We ran GGA-PBEsol on SnSi5Ge6 (space group Pmm2) (-1% uniaxial strain along [100]) (remark: doubtful: the gap is so narrow that the bands may be crossed or inverted) and found that its calculated E_gap is 0.07 eV.
When Sr2PbHf3O9 (space group #123) (under 4 GPa pressure) is calculated with GGA-PBE, the calculated E_gap is 3.16 eV.
When 2H-aluminum nitride is calculated with HSE, the calculated E_gap is 5.55 eV. Experimentally, it has a band gap of 6.2 eV (adamantine, 300 K).
We ran rSCAN on Ba2TaTiO6 (space group #123) and found that its calculated E_gap is 0.00 eV.
We ran DFT-LDA on W3VS8 (space group #44) and found that its calculated E_gap is 0.00 eV.
When wurtzite indium antimonide (+1.6% (0001) biaxial strain) is calculated with PBEsol0, the calculated E_gap is 0.60 eV. Experiment gives unstrained InSb (cubic, F-43m) a band gap of 0.18 eV (300 K).
We ran GW (G0W0 from PBEsol) on monoclinic zirconia and found that its calculated E_gap is 5.20 eV. In the lab, it shows a band gap of 5.5 eV.
We ran DFT-LDA on BiCuSeO (space group #129) (under 5 GPa pressure) and found that its calculated E_gap is 0.28 eV. In the lab, BiCuSeO (tetragonal ZrCuSiAs type, P4/nmm) at ambient pressure shows a band gap of 0.8 eV (powder, 300 K, UV-Vis diffuse reflectance).
When potassium lanthanum fluoride (space group #187) is calculated with HSE, the calculated E_gap is 7.87 eV.
We ran DFT-LDA on Sr2TiSnO6 (space group #87) (fixed Sr2HfSnO6 cell) and found that its calculated E_gap is 2.57 eV.
When ZrTi3Si3Ge (space group #6) (+1.5% biaxial strain parallel to (010), zero out-of-plane strain) is calculated with PW91, the calculated E_gap is 0.00 eV.
When Ga2Al2PAs3 (space group #8) ([100] axis strained by +2%, remaining dimensions unchanged) is calculated with GGA-PBEsol, the calculated E_gap is 0.90 eV.
We ran PBE0@PBE on InGaTe2 (space group P-6m2) and found that its calculated E_gap is 1.38 eV.
When ullmannite nickel antimony sulfide (+2.4% (001) biaxial strain) is calculated with GGA-PBEsol, the calculated E_gap is 0.00 eV. Experiment gives unstrained NiSbS (P213) a band gap of 0 eV (metallic, no gap).
We ran GGA-PBEsol on VFeC (space group #156) (-0.8% [0001] uniaxial strain) and found that its calculated E_gap is 0.00 eV.
We ran GGA-PBEsol on Sr3Pt2O7 (space group #12) and found that its calculated E_gap is 0.00 eV.